Calculated properties

r²SCAN gives BaPt3Sb2 [P-3m1] a V/N of 23.1 Å^3/atom. r²SCAN predicts that Sr4Bi6O19 [I23] has a V/N of 15.8 Å^3/atom. r²SCAN gives Rb2TiO3 [Cmce] a V/N of 19.9 Å^3/atom. r²SCAN gives Cr2(CN2)3 [R-3c] a V/N of 11.1 Å^3/atom. r²SCAN gives Sc15VRu8OsPt7 [R3m] a V/N of 16.6 Å^3/atom. r2SCAN+rVV10 gives Ca4MgTe5 [R-3m] a V/N of 30.9 Å^3/atom. r²SCAN gives B20 PtAl [P213] a V/N of 14.5 Å^3/atom. r²SCAN predicts that ReCoAu2Al3 [Cmcm] has a V/N of 14.3 Å^3/atom. r2SCAN+rVV10 gives CsGa3Zr3Te3 [Immm] a V/N of 27.2 Å^3/atom. r²SCAN predicts that Al2CS [Pmc21] has a V/N of 15.2 Å^3/atom. In the lab, TeO3 (R-3c) shows a volume of 11.35 Å³/atom (diffraction). r²SCAN gives TeO3 [R-3c] a V/N of 11.5 Å^3/atom. HSE06 gives ScGaAl2N4 [Cmc21] a V/N of 11.5 Å^3/atom. r²SCAN predicts that AlCrF6 [R-3] has a V/N of 11.2 Å^3/atom. r²SCAN gives CaLaAl2O5F [Cmc21] a V/N of 10.8 Å^3/atom. r2SCAN+U+rVV10 gives RbNi2GeO3(AsO4) [R-3] a V/N of 12.8 Å^3/atom. PBEsol predicts that Li2CuAl [Pmmm] has a V/N of 13.6 Å^3/atom. HSE06 predicts that LaBi2CuO4Br2 [I-4m2] has a V/N of 19.4 Å^3/atom. r²SCAN gives Li4NBr [P4/mmm] a V/N of 13.0 Å^3/atom. r2SCAN+rVV10 predicts that KMg3Sn2Sb3O15 [P-3] has a V/N of 12.0 Å^3/atom. r²SCAN gives Sr5LaAlHf3Ge2O18 [Cm] a V/N of 12.3 Å^3/atom. HSE06 gives Ba2SrUO6 [P21/c] a V/N of 17.3 Å^3/atom. r2SCAN+rVV10 predicts that InSb2Se3S3 [P2/m] has a V/N of 24.8 Å^3/atom. r²SCAN predicts that Ti3WN6 [Ia-3] has a V/N of 10.6 Å^3/atom. r²SCAN gives Pb2Lu11Y11O36 [Pm] a V/N of 14.6 Å^3/atom. r²SCAN gives Sc2HfN3 [P63/mmc] a V/N of 11.4 Å^3/atom. Measurements on Ta (P-421m) find a volume of 18.44 Å³/atom (295 K, diffraction). r²SCAN gives Ta [P4132] a V/N of 18.6 Å^3/atom. r²SCAN gives Li2BaSnSe4 [I-42m] a V/N of 27.3 Å^3/atom. r²SCAN gives Sc6Ru6Ga17 [Fm-3m] a V/N of 16.4 Å^3/atom. r²SCAN gives ScRhIr2Au2 [C2/m] a V/N of 15.8 Å^3/atom. r²SCAN predicts that PbBi2V2MoO12 [P-4] has a V/N of 13.7 Å^3/atom. r²SCAN gives Mg2Ti2C [P-3m1] a V/N of 16.6 Å^3/atom. r2SCAN+rVV10 predicts that SbS2 [C2/m] has a V/N of 23.3 Å^3/atom.